zinc-blende CdS (+1% biaxial strain parallel to (001)) was studied in DFT-PBE (remark: doubtful), where its static ε$_r$ equals 10.4. As measured, unstrained CdS (wurtzite, zincblende) has a static permittivity of 8.9 (300 K). Within PET-OMAD-S+D3(BJ) (machine-learned potential), rhombohedral Br$_6$CdSn (space group R3) is found to have a G$_{VRH}$ of 9.17 GPa, an E$_{VRH}$ of 23.36 GPa, a C11 of 35.09 GPa, a C12 of 14.07 GPa, a C13 of 7.98 GPa and a C33 of 26.95 GPa. orthorhombic ordered AgCoAl$_{0.5}$Ga$_{0.5}$O$_3$ (space group Pmm2) was studied in DFT-PBE (remark: not the ground state), where its largest Ga–ligand distance in the first coordination shell equals 1.966 Å. TiSiO4 (space group P-3m1) was studied in SCAN, where its directional harmonic mean hole mass ⟨1/m$_h$*⟩⁻¹ equals 1.156 m0. monoclinic ordered W$_{0.125}$Mo$_{0.875}$N (space group Cm) (at 9 GPa) was studied in DFT-PBE, where its mean density of states in a window of roughly ±0.4 eV centred on E$_F$ equals 0.398 states/eV per atom. tetragonal CuLaNdO$_4$ (space group I4mm) (uniaxially strained by -2.4% along [110]) was studied in DFT-PBE (remark: doubtful), where its mean density of states in a window of roughly ±0.2 eV centred on E$_F$ equals 0.482 states/eV per atom, its degree of spin polarisation around E$_F$ equals 82.86 % and its strain energy E$_s$ equals -5.634 meV atom⁻¹. wurtzite AsGa was studied in DFT-PBE, where its energy difference ΔE with respect to the zincblende phase equals 11.05 meV atom⁻¹. A two-dimensional crystal of Pt$_3$S$_3$SeTe$_2$ (strained +1% along both in-plane axes) was studied in DFT-PBE (remark: doubtful), where its E$_{vac}$ − E$_{CBM}$ equals 3.87 eV. Within DFT-PBEsol, monoclinic GeO$_7$SiY$_2$ (space group Cm) (remark: doubtful: it includes the strain energy of another functional's geometry) is found to have an E$_{form}$ of -2.98 eV atom⁻¹. Within rev-vdW-DF2, monoclinic ordered GeS$_{0.25}$Se$_{0.5}$Te$_{0.25}$ (space group Pm) (remark: doubtful: the k-points may have missed a band edge, or a crossing of bands) is found to have an average electron effective mass of 0.24 m0. A two-dimensional crystal of BiCl$_4$Li (strained -1.5% along both in-plane axes) was studied in DFT-PBEsol, where its calculated direct gap E$_g$,dir equals 3.134 eV. Within SevenNet-l3i5 (machine-learned potential), tetragonal O$_3$PTl (space group P$\bar{4}$2$_1$c) is found to have a cell volume per atom of 17.5 Å3/atom. Within GW (G₀W₀@PBE), tetragonal ordered Hf$_{0.5}$Ti$_{0.5}$O$_2$ (space group P$\bar{4}$m2) is found to have a calculated electronic band gap of 3.85 eV. Measurements on Hf0.5Ti0.5O2 (orthorhombic, Pbcn) find an optical gap of 3.42 eV (film, as deposited, indirect allowed transition, XPS Hf:Ti 0.48:0.52, optical absorption). Within PBE+D3, 2H-AgGaO$_2$ (-1.2% biaxial strain parallel to (0001)) is found to have an average electron effective mass of 0.30 m0. Within MACE-MPA-0 (machine-learned potential), rhombohedral N$_5$Nb$_4$Zr (space group R$\bar{3}$m) is found to have a frequency of the lowest Γ-point optical mode (negative values denote imaginary frequencies) of -41.63 cm^-1. Within DFT (LDA), tetragonal FeMnNi$_6$ (space group P4/mmm) (-1.6% biaxial strain parallel to (001)) is found to have a perpendicular strain ε$_⊥$ along the (001) normal of 1.801 %. Within DFT (r2SCAN), cubic GeHfO$_6$Sr$_2$ (space group Fm$\bar{3}$m) is found to have an average electron effective mass of 0.89 m0. rhombohedral BBe$_2$F$_2$KO$_3$ (space group R32) was studied in DFT-PBEsol, where its frequency of the lowest Γ-point optical mode (negative values denote imaginary frequencies) equals 77.18 cm^-1, its mean electronic dielectric constant ε$_∞$ equals 2.221, its mean long-wavelength refractive index equals 1.490 and its birefringence n$_∥$ − n$_⊥$ relative to the optic axis equals -0.092. In the lab, it shows a refractive index of 1.479 (single crystal, at 589.3 nm, in the basal plane) and a size of the birefringence of 0.088 (at 400 nm, optically negative). Within DFT-PBEsol, SnSi2O6 (space group C2) (on the lattice of TiSi2O6) is found to have a mean NN distance of 1.659 Å and an average distance from the Sn site to its 4 nearest neighbors of 1.940 Å. tetragonal ordered Sc$_{0.8}$Al$_{0.2}$N (space group I4/mmm) was studied in DFT-PBEsol, where its theoretical density equals 4.292 g cm⁻³, its mean NN distance equals 2.136 Å, its unit cell dimension a equals 3.127 Å, its cell length c equals 21.91 Å and its average distance from the Al site to its 6 nearest neighbors equals 2.163 Å. RuCoSi2 (space group P21) was studied in DFT (r2SCAN), where its mean density of states in a window of roughly ±0.2 eV centred on E$_F$ equals 0.071 states/eV per atom, its degree of spin polarisation around E$_F$ equals 40.55 % and its largest local spin magnetic moment μ$_{spin}$ equals 0.996 μ_B. Within PET-OMAD-S (machine-learned potential), tetragonal AuGaScY (space group P$\bar{4}$2m) is found to have a frequency of the highest optical mode at Γ in the computed cell of 219.1 cm^-1 and an energy per atom referenced to the F$\bar{4}$3m atomic arrangement of -1.735 meV atom⁻¹. Within DFT-PBEsol, rock-salt InN (space group Fm$\bar{3}$m) (+1.6% biaxial strain parallel to (001)) is found to have a frequency of the lowest Γ-point optical mode (negative values denote imaginary frequencies) of 211.8 cm^-1. Within hybrid DFT (HSE06), In2AlAs3 (space group C222) (remark: doubtful: it includes the strain energy of another functional's geometry) is found to have an energy per atom referenced to the I$\bar{4}$m2 atomic arrangement of -4.489 meV atom⁻¹.